According to r2SCAN+D4, C4H10N12O8 (C2/c) (at 6 GPa) has a cell volume per atom of 8 Å^3/atom. As measured, C4H10N12O8 (C2/c) at ambient pressure has a volume of 10.27 Å³/atom (296 K, diffraction).
According to MS2, CoIn (No. 221) has a cell volume per atom of 15 Å^3/atom.
At the GW (G₀W₀@r2SCAN) level, HgCr$_{2}$O$_{4}$ (mercury chromite) (No. 141) shows a calculated smallest direct gap of 2.189 eV.
At the BLYP level, Ca$_{2}$Ag (No. 140) shows a mean density of states in a window of roughly ±0.2 eV centred on E$_{F}$ of 0.802 states/eV per atom.